crystal & space group & case & method & calculated band gap [eV] & experiment \\
\hline
Cu2InGaSe2Te2 & C2 & - & B3PW91 & 1.20 & - \\
GaSe & P63/mmc & on the lattice of GaS & GW (G0W0 from r2SCAN) & 1.94 & unstrained GaSe (P63/mmc): band gap 2.0 eV \\